1. TaCu (Pm-3m, cubic): DFT-r2SCAN D(E) averaged from about 0.2 eV below to about 0.2 eV above EF 0.365 states/eV per atom
2. CdHg2ZnTe4 (I-4, tetragonal): CAM-B3LYP calculated smallest valence-to-conduction band gap at the same k-point 2.943 eV
3. MgCd2Hg2Se5 (I-4m2), -0.8% biaxial strain in the (001) plane: PET-OMAD-S (machine-learned potential) E_strained − E_unstrained 0.415 meV per atom, direction-averaged in-plane stress σip (positive for tension) -0.300 GPa
4. Ag3AsSe3 (R3c), +1.5% biaxial strain in the (0001) plane, other dimensions held: mBJ calculated smallest valence-to-conduction band gap at the same k-point 1.552 eV
5. AlCrRh4Ga2 (P4/mmm, tetragonal), at 3 GPa: DFT-HSE06 calculated band gap 0.00 eV
6. AgCd2GaTe4 (Pm, monoclinic): LAK ΔEf -0.44 eV per atom
7. Hf2Nb2WC5 (R3m, rhombohedral): DFT-r2SCAN D(E) averaged from about 0.4 eV below to about 0.4 eV above EF 0.276 states/eV per atom
8. Hf2GaC (R3m): WC average Fermi velocity 5.852 10⁵ m/s
9. TaPtSSe3 (P3m1): r2SCAN+D3(BJ) atomic volume 21.6 Å³/atom
10. Mg6Te5Se (C2/m, monoclinic), +2.4% shear strain between [001] and [010]: SevenNet-l3i5 (machine-learned potential) E_strained − E_unstrained 1.245 meV per atom, shear stress 0.647 GPa
11. Co3Au3Sn2 (Pm, monoclinic): DFT-r2SCAN magnetic moment per atom 0.00 μB per atom
12. ZnAl4As4S (R3m, rhombohedral): GW (G0W0@r2SCAN) calculated band gap 2.24 eV
13. Pb2Hg3SSe4 (R3m, rhombohedral): DFT (LDA) (remark: doubtful: the cells may differ in a second way, such as a distortion that only some of them made, so their differences needn't come from the stated change) atomic volume 28.4 Å³/atom
14. Nb3CrN3 (Immm): DFT-r2SCAN ΔEf -0.95 eV per atom
15. TbPtBi (F-43m, cubic): PBEsol+U+SOC magnetic moment per atom 1.99 μB per atom
16. NbRu2 (P63/mmc, hexagonal): DFT-r2SCAN density 10.62 g/cm³, average nearest-neighbour interatomic distance 2.633 angstrom, length of lattice vector a 5.086 angstrom, length of lattice vector c 8.238 angstrom, mean bond length between the Ru site and its 6 nearest neighbours 2.552 angstrom
17. HfSTe (P3m1): MS-PBEl D(E) averaged from about 0.2 eV below to about 0.2 eV above EF 0.179 states/eV per atom
18. Pt3Cd7 (Im-3m, cubic): SevenNet-0 (machine-learned potential) (remark: without LO-TO splitting) top zone-centre optical mode 172 cm^-1
19. LaAuO2 (Pnnm, orthorhombic): DFT-r2SCAN average electron effective mass 0.42 mₑ
20. Ta2W3Ga (Cmmm, orthorhombic): DFT-PBEsol ΔEf 0.05 eV per atom
21. WRu3CoSi5 (P4mm, tetragonal), -1.2% biaxial strain in the (001) plane: HSE12s D(E) averaged from about 0.2 eV below to about 0.2 eV above EF 0.362 states/eV per atom, E_strained − E_unstrained 6.249 meV per atom, direction-averaged in-plane stress σip (positive for tension) -6.944 GPa
22. C18H10Cl2Bi2 (P21/c): HSE06+D3 calculated band gap 3.47 eV
23. RaSiCl6 (R-3, rhombohedral): DFT-HSE06 density 3.755 g/cm³, average nearest-neighbour interatomic distance 2.349 angstrom, length of lattice vector a 9.376 angstrom, length of lattice vector c 8.134 angstrom, mean bond length between the Si site and its 6 nearest neighbours 2.212 angstrom
24. rocksalt yttrium monoselenide, at 4.5 GPa: DFT (LDA) atomic volume 21.4 Å³/atom [experimental value: YSe (Fm-3m) at ambient pressure: volume = 23.19 Å³/atom (diffraction)]
25. neptunium diarsenide (Cmce, orthorhombic): PBEsol+SOC D(E) averaged from about 0.4 eV below to about 0.4 eV above EF 1.696 states/eV per atom, highest spin magnetic moment among all atomic sites 2.990 μB, largest orbital moment magnitude on any atom 2.751 μB [experimental value: NpAs2 (P4/nmm): ordered moment = 1.45 μB (single crystal, for Np, ferromagnetic phase below 18 K, moments along c, neutron diffraction)]
26. Fe6CdSi (R-3m, rhombohedral), spins ferromagnetic: LAK magnetic moment per atom 1.90 μB per atom
27. NbAg5 (P4/mmm, tetragonal): MACE-MPA-0 (machine-learned potential) K0 95 GPa
28. HgInAsS (R3m): SOGGA ΔEf -0.18 eV per atom
29. Ba2ScC4 (I4/mmm, tetragonal): TM atomic volume 19.8 Å³/atom
30. Ir8Ni3 (C2/m, monoclinic), at 7.5 GPa: DFT (LDA) calculated band gap 0.00 eV
31. Ru2Sb3 (R-3c, rhombohedral), on the lattice of Fe2Sb3: DFT-PBEsol D(E) averaged from about 0.2 eV below to about 0.2 eV above EF 0.562 states/eV per atom
32. LiAg2TaSe4 (I-4, tetragonal): PET-MAD-S 1.6 (machine-learned potential) (remark: without LO-TO splitting) top zone-centre optical mode 299 cm^-1